Crystal	Space group	Theory	Result	experiment
Li4Sr3Sb4	Immm	r2SCAN+rVV10	mean atomic volume 25.8 Å³/atom	volume = 26.35 Å³/atom (diffraction)
tetragonal SrIrPdGa₂	P4/nmm	r²SCAN	ε2^inter(3 eV) 7.0; ε2^inter(5 eV) 4.2	-
hexagonal Gd₃CuSnS₇	P6₃	r²SCAN	mean atomic volume 21.8 Å³/atom	-
Sr2Ag2Au	C2/m	r²SCAN	4d orbital population per Ag atom (occupied states) 9.9; silver 4d band centre (filled states only, Fermi level at zero) -4.97 eV; 5d orbital population per Au atom (occupied states) 9.8; gold 5d band centre (filled states only, Fermi level at zero) -4.56 eV	-